Calculated properties

With optB88-vdW, we obtain for fcc Sr an isotropic shear modulus of 7.36 GPa, an isotropic Young's modulus of 18.5 GPa, an isotropic Poisson's ratio of 0.259, an elastic constant C11 of 15.8 GPa, an elastic constant C12 of 11.4 GPa and an elastic constant C13 of 11.4 GPa. In the lab, it shows a shear modulus of 6.03 GPa, a Young's modulus of 16 GPa (fcc), a Poisson's ratio of 0.28 (fcc, polycrystal), a C11 of 14.7 GPa (single crystal, 298 K) and a C12 of 12.04 GPa (from measured phonon spectra).
With r2SCAN0, we obtain for pyrite-type PtSb2 [Pa-3] an isotropic shear modulus of 85.5 GPa, an isotropic Young's modulus of 211 GPa, an isotropic Poisson's ratio of 0.236, an elastic constant C11 of 284 GPa, an elastic constant C12 of 58.0 GPa and an elastic constant C13 of 58.0 GPa. Experimentally, it has a C11 of 260 GPa (pyrite, single crystal, 298 K, ultrasonic pulse-echo) and a C12 of 68 GPa (pyrite, single crystal, 298 K, ultrasonic pulse-echo).
With optB86b-vdW, we obtain for CuCrO₂ [#166] an isotropic shear modulus of 51.0 GPa, an isotropic Young's modulus of 138 GPa, an isotropic Poisson's ratio of 0.352, an elastic constant C11 of 193 GPa, an elastic constant C12 of 74.9 GPa and an elastic constant C13 of 145 GPa. As measured, it has a C11 of 242 GPa (experimental value quoted from Aktas et al.).
Calculations on Nb₂AlC MAX phase [#194] with SCAN yield an isotropic shear modulus of 120 GPa, an isotropic Young's modulus of 296 GPa, an isotropic Poisson's ratio of 0.237, an elastic constant C11 of 332 GPa, an elastic constant C12 of 109 GPa and an elastic constant C13 of 124 GPa. Experimentally, it has a shear modulus of 117 GPa (polycrystal, ultrasonic speeds of sound), a Young's modulus of 286 GPa and a Poisson's ratio of 0.21.
Calculations on zinc-blende InAs with HSEsol yield an isotropic shear modulus of 31.3 GPa, an isotropic Young's modulus of 80.6 GPa, an isotropic Poisson's ratio of 0.288, an elastic constant C11 of 91.0 GPa, an elastic constant C12 of 49.3 GPa and an elastic constant C13 of 49.3 GPa. Experimentally, it has a shear modulus of 31.4 GPa (zincblende, isotropic polycrystal average), a Young's modulus of 74 GPa, a Poisson's ratio of 0.3, a C11 of 83.3 GPa and a C12 of 45.26 GPa (zincblende, 298 K, n-type, ultrasound).
With rev-vdW-DF2, we obtain for zircon-type HoVO₄ an isotropic shear modulus of 52.9 GPa, an isotropic Young's modulus of 141 GPa, an isotropic Poisson's ratio of 0.333, an elastic constant C11 of 258 GPa, an elastic constant C12 of 50.9 GPa and an elastic constant C13 of 86.6 GPa. In experiments on HoVO4 (I41/amd), the C11 is 246.4 GPa.
With optB86b-vdW, we obtain for Fe₃Al [#225] an isotropic shear modulus of 80.1 GPa, an isotropic Young's modulus of 210 GPa, an isotropic Poisson's ratio of 0.312, an elastic constant C11 of 227 GPa, an elastic constant C12 of 165 GPa and an elastic constant C13 of 165 GPa. In experiments on it, the Young's modulus is 140 GPa (DO3, listed for Cr-containing Fe3Al (about 5% Cr, minor Mo, Nb, Zr, B)), the C11 is 170.99 GPa (DO3) and the C12 is 131 GPa (sound velocities).
With rVV10, we obtain for BiMn2O5 [Pbam] an isotropic shear modulus of 69.4 GPa, an isotropic Young's modulus of 180 GPa, an isotropic Poisson's ratio of 0.295, an elastic constant C11 of 170 GPa, an elastic constant C12 of 106 GPa and an elastic constant C13 of 94.3 GPa.
With BEEF-vdW, we obtain for rock-salt PbS an isotropic shear modulus of 29.2 GPa, an isotropic Young's modulus of 73.3 GPa, an isotropic Poisson's ratio of 0.257, an elastic constant C11 of 118 GPa, an elastic constant C12 of 16.4 GPa and an elastic constant C13 of 16.4 GPa. Experimentally, PbS (Fm-3m) has a shear modulus of 34.3 GPa (isotropic-solid value), a Young's modulus of 70.4 GPa (ultrasonic pulse echo), a Poisson's ratio of 0.27 (295 K, Voigt-Reuss-Hill average of measured elastic constants), a C11 of 127 GPa (galena, single crystal, 298 K) and a C12 of 29.8 GPa (cubic).
Calculations on AlB2-type CrB2 [P6/mmm] with HSE06+D3 yield an isotropic shear modulus of 230 GPa, an isotropic Young's modulus of 533 GPa, an isotropic Poisson's ratio of 0.159, an elastic constant C11 of 686 GPa, an elastic constant C12 of 115 GPa and an elastic constant C13 of 93.6 GPa. As measured, it has a shear modulus of 175 GPa (single crystal, 300 K, rectangular parallelepiped resonance), a Young's modulus of 422.5 GPa (single crystal, 300 K, rectangular parallelepiped resonance), a Poisson's ratio of 0.206 (single crystal, 300 K, rectangular parallelepiped resonance), a C11 of 583.7 GPa (single crystal, 300 K, rectangular parallelepiped resonance), a C12 of 117.3 GPa (single crystal, 300 K, rectangular parallelepiped resonance) and a C13 of 119.7 GPa (single crystal, 300 K, rectangular parallelepiped resonance).
With rev-vdW-DF2, we obtain for magnesite (MgCO3) [R-3c] an isotropic shear modulus of 67.6 GPa, an isotropic Young's modulus of 168 GPa, an isotropic Poisson's ratio of 0.245, an elastic constant C11 of 254 GPa, an elastic constant C12 of 71.9 GPa and an elastic constant C13 of 56.4 GPa. When MgCO3 (R-3c) is measured, the shear modulus is 67.93 GPa (calcite type, 298 K, Hill average from measured single-crystal stiffnesses, ultrasonic pulse), the Young's modulus is 169.7 GPa (magnesite), the Poisson's ratio is 0.247 (magnesite), the C11 is 259 GPa (magnesite, 298 K), the C12 is 75.6 GPa (ultrasonic) and the C13 is 58.8 GPa (magnesite).
Calculations on half-Heusler ErPdSb with vdW-DF3-opt2 yield an isotropic shear modulus of 46.8 GPa, an isotropic Young's modulus of 121 GPa, an isotropic Poisson's ratio of 0.295, an elastic constant C11 of 154 GPa, an elastic constant C12 of 70.8 GPa and an elastic constant C13 of 70.8 GPa. Experiment gives ErPdSb (F-43m) a Young's modulus of 123 GPa (half-Heusler, polycrystal, PEM).